Computed values

Rb2IrF6 [P-3m1]
functional: GGA-PBE
highest spin moment of any atom: 0.492 Bohr magnetons

In2Ga4AsSb5 [Pm], neutral vacant gallium site (site 3 of 4), supercell of 24 atoms
functional: r²SCAN
DOS near EF (about ±0.4 eV): 0.148 states/eV per atom

rutile magnesium fluoride (110) [P42/mnm], 9.8 Å thick layer
functional: HSE06@PBE
computed smallest valence-to-conduction band gap at the same k-point: 8.144 eV
experiment: bulk MgF2 (P42/mnm): band gap = 12.0 eV

HfTaC2 [P4/mmm]
functional: PET-OMAD-S (machine-learned potential)
C44: 128.0 GPa
Poisson's ratio νH in the Hill approximation: 0.240
polycrystalline longitudinal sound velocity: 5.959 km/s
isotropic aggregate VS: 3.484 km/s
Debye temperature from elastic constants: 509.6 K

ruthenium, (0001) thin film, ~13 Å thick
functional: DFT-LDA
DOS near EF (about ±0.2 eV): 0.969 states/eV per atom

TiPtSi2 [Pmn21]
functional: DFT-LDA
DOS near EF (about ±0.2 eV): 0.418 states/eV per atom

Ga3Al3P2N4 [Cm], Sb substituting for P (next to 3 Al and 1 Ga), 1 in 6
functional: GGA-PBEsol
unit-cell parameter a: 5.848 Å
b lattice parameter: 10.26 Å
unit cell dimension c: 5.476 Å
doped-site bond distance d_avg, averaged over the 4 nearest neighbours: 2.533 Å
ΔV_atom/V_atom: 2.054 %

SiGeO4 (100) [P21], 4.3 Å thick layer
functional: r²SCAN
electron affinity (EA): 3.54 eV

Fe2AsCl [P4mm], sheet, 2 layers
functional: DFT-LDA
DOS near EF (about ±0.2 eV): 0.480 states/eV per atom
spin polarization around the Fermi energy: 42.98 %
highest spin moment of any atom: 2.326 Bohr magnetons

Ga4Al2PAs5 [P3m1], substitutional zinc on the gallium site (site 4 of 4), 1/12 substitution
functional: GGA-PBEsol
unit-cell parameter a: 3.956 Å
unit cell dimension c: 19.70 Å
doped-site bond distance d_avg, averaged over the 4 nearest neighbours: 2.426 Å
ΔV_atom/V_atom: -0.275 %

ZrTiSi2 (010) [Pmc21], 15.5 Å thick layer
functional: GGA-PBE
specific surface energy: 2.27 J m⁻²

InGa3Te4 [P3m1], substitutional chlorine on the tellurium site (site 2 of 4), 6.25% Cl doping
functional: PBE+D3(BJ)
remark: doubtful: the moment doesn't fit the electron count, so bands are partly filled on this k-mesh
total spin moment ms of the cell: 0.712 Bohr magnetons
highest spin moment of any atom: 0.045 Bohr magnetons

WGeSi, (010) thin film, t_film ≈ 8 Å, surface ∥ parent {001}_tet, Pt replacing the outermost Ge
functional: GGA-PBE
mean nearest-neighbour (NN) spacing: 2.634 Å
distance between the outermost atomic planes: 7.065 Å
distance from a substituted site to the nearest host atom in the film: 2.777 Å

LaNi2Si2 [I4/mmm]
functional: GGA-PBEsol
unit-cell parameter a: 4.076 Å
unit cell dimension c: 9.552 Å
ρ: 6.539 g/cm^3
mean nearest-neighbour (NN) spacing: 2.487 Å
separation of the closest pair of atoms: 2.324 Å
experiment: a = 4.112, c = 9.712 Å (polycrystal, Guinier powder X-ray diffraction)

B1 lead selenide
functional: GGA-PBEsol
polycrystalline longitudinal sound velocity: 3.338 km/s
isotropic aggregate VS: 1.878 km/s
Debye temperature from elastic constants: 203.7 K
experiment: longitudinal speed of sound = 3200 m/s (300 K, ultrasonic pulse-echo), transverse speed of sound = 1760 m/s (NaCl type), Debye temperature = 138 K (200 K, calorimetric)

GaAl3O6 [R3], substitutional zinc on the aluminum site (site 3 of 3), 1/12 substitution
functional: DFT-LDA
total spin moment ms of the cell: 0.999 Bohr magnetons
highest spin moment of any atom: 0.128 Bohr magnetons

B20 manganese monosilicide (001), 4.5 Å thick layer
functional: GGA-PBEsol
vacuum work function: 4.47 eV

AlGaN2 [P4/mmm]
functional: r²SCAN
cell volume per atom: 8.9 Å3/atom

Ca2Au2Pb [P4/mbm]
functional: DFT-LDA
unit-cell parameter a: 7.835 Å
unit cell dimension c: 3.800 Å
ρ: 9.700 g/cm^3
mean nearest-neighbour (NN) spacing: 2.900 Å
separation of the closest pair of atoms: 2.761 Å
experiment: a = 8.038, c = 3.825 Å (293 K, diffraction)

CdZnSnGeO6 [R3], neutral vacant germanium site, relative to the pure elements, supercell of 40 atoms
functional: DFT-LDA
remark: doubtful: it includes the strain energy of another functional's geometry
formation energy: 9.96 eV

VMoO2 (10-10) [P-3m1], 7.1 Å thick layer
functional: GGA-PBEsol
remark: doubtful: it includes the strain energy of another functional's geometry
specific surface energy: 0.88 J m⁻²

InAlO3 [R32]
functional: GGA-PBE
static relative permittivity: 14.0

rutile-type silica (100), 10.5 Å thick layer
functional: HSEsol
computed electronic band gap: 6.61 eV
experiment: bulk SiO2 (P42/mnm): optical gap = 8.75 eV (single crystal, 290 K, optical absorption threshold)

willemite-II silicon nitride, neutral silicon-on-nitrogen antisite, supercell of 28 atoms
functional: GGA-PBE
mean outward displacement of first-shell atoms from the defect site: 0.327 Å
largest host-atom relaxation distance: 0.327 Å

Cd4As2S [P3m1], (11-20) surface, 8.9 Å film
functional: GGA-PBEsol
computed electronic band gap: 0.86 eV

RuIr3O8 [Cmmm], neutral O vacancy (site 2 of 3), 24-atom cell
functional: GGA-PBE
mean outward displacement of first-shell atoms from the defect site: -0.135 Å
largest host-atom relaxation distance: 0.223 Å

Ni6CuAu5 [Pmm2]
functional: PET-OMat-S (machine-learned potential)
cell volume per atom: 15.7 Å3/atom

2H-WTe2 [P63/mmc], neutral W-on-Te antisite, under +2.4% of biaxial strain in the (0001) plane, 24-atom cell
functional: GGA-PBE
remark: doubtful
total spin moment ms of the cell: 0.123 Bohr magnetons
highest spin moment of any atom: 0.037 Bohr magnetons

Sn4As3 (10-11) [R-3m], 10.7 Å thick layer
functional: GGA-PBE
remark: doubtful
DOS near EF (about ±0.2 eV): 0.364 states/eV per atom

rutile tin dioxide [P42/mnm], neutral native oxygen interstitial, 24-atom host supercell, Sn-rich regime
functional: PBEsol+D3(BJ)
remark: doubtful: it includes the strain energy of another functional's geometry
formation energy: 4.60 eV

Nb2Mo3 (010) [C2/m], 13.5 Å thick layer
functional: r²SCAN
vacuum work function: 4.47 eV

pyrite-type platinum diphosphide (001) [Pa-3], 11.4 Å thick layer
functional: HSE
remark: doubtful: the step to a band edge, which was taken from another method's bands, may not hold here
computed smallest valence-to-conduction band gap at the same k-point: 0.510 eV